Task: estimate the r²SCAN result for Sc4YInN6 (C2/m).
Answer: computed minimum vertical band gap 1.876 eV

Q: What does HSE06@PBE give for K₄P₃Cl₃ (Cm)?
A: The computed electronic band gap is 2.71 eV.

Task: estimate the vdW-DF-C09 result for potassium cadmium trichloride (Pm3̄m) (remark: without LO-TO splitting).
Answer: maximum zone-center phonon frequency (no LO-TO splitting) 271 1/cm

Q: What does EAM (force field) give for W₄CoAg (R3̄m) (remark: doubtful: it relaxed to a cell whose proportions differ from the given one's by over 8%)?
A: The lowest optical phonon frequency at Γ (imaginary shown as negative) is -57.34 1/cm.

Task: estimate the PET-MAD-S 1.6+D3(BJ) (machine-learned potential) result for MgZn₅S₆ (Cm) (+3% uniaxial strain along [001]).
Answer: atomic volume 20.0 Å3/atom

Task: estimate the GW (G0W0@PBEsol) result for AlB2N3 (P63mc) (-0.5% biaxial strain in the (0001) plane).
Answer: computed electronic band gap 5.16 eV

Task: estimate the PBE+D3(BJ) result for FeOCl-type zirconium nitride chloride.
Answer: atomic volume 19.5 Å3/atom
Experimentally, ZrNCl (R-3m) has a volume of 17.29 Å³/atom (diffraction).

Q: What does HSE06@PBE give for an ultrathin sheet of gallium selenide (+1.5% uniaxial strain in its plane, at right angles to a shortest lattice vector)?
A: The computed minimum vertical band gap is 2.525 eV.

Task: estimate the rigid-ion Morse (force field) result for ordered Mg₀.₅Zn₀.₅O (P3m1) (+1.5% biaxial strain in the (0001) plane, other dimensions held).
Answer: elastic strain energy 5.059 meV atom⁻¹ and average in-plane normal stress (+ tensile, − compressive) 4.403 GPa

Task: estimate the LAK result for AlTiTaO6 (P42nm).
Answer: computed electronic band gap 2.59 eV

Task: estimate the vdW-DF-C09 result for ordered Mg₀.₄Cd₀.₂Zn₀.₄O (Imm2).
Answer: computed minimum vertical band gap 0.980 eV

Task: estimate the PBEsol result for Au₂CuIn (P4/mmm) (+3% biaxial strain in the (001) plane, other dimensions held).
Answer: density of states N(E) averaged over approximately EF ± 0.2 eV 0.311 states/eV per atom and mean Fermi speed 11.01 10⁵ m/s

Q: What does rigid-ion Morse (force field) give for rutile SnO2 (P42/mnm) (started as Pnnm)?
A: The compression modulus is 214 GPa.
Experiment gives it a bulk modulus of 212.31 GPa (rutile, 298 K, adiabatic, Hill average from single-crystal constants, ultrasonic pulse).

Task: estimate the PET-OMat-S (machine-learned potential) result for Fe₄PtNi₃ (C2/m) (+2% biaxial strain in the (001) plane, other dimensions held).
Answer: elastic strain energy 12.13 meV atom⁻¹ and average in-plane normal stress (+ tensile, − compressive) 7.650 GPa

Q: What does PBEsol give for YFe₂ (P6₃/mmc) (+2.25% biaxial strain in the (0001) plane, other dimensions held)?
A: The ⟨dNN⟩ is 2.675 Å, the min. Y–1NN distance is 2.973 Å and the distance from Y to its farthest first-shell neighbor is 3.151 Å.

Task: estimate the WC result for ordered Mg₀.₂₅Cd₀.₅Zn₀.₂₅S (P3m1) (P3m1 order with 20% unlike pairs) (remark: doubtful: it includes the strain energy of another functional's geometry).
Answer: energy difference ΔE with respect to the P3m1 arrangement having 40% dissimilar-atom pairs -0.152 meV atom⁻¹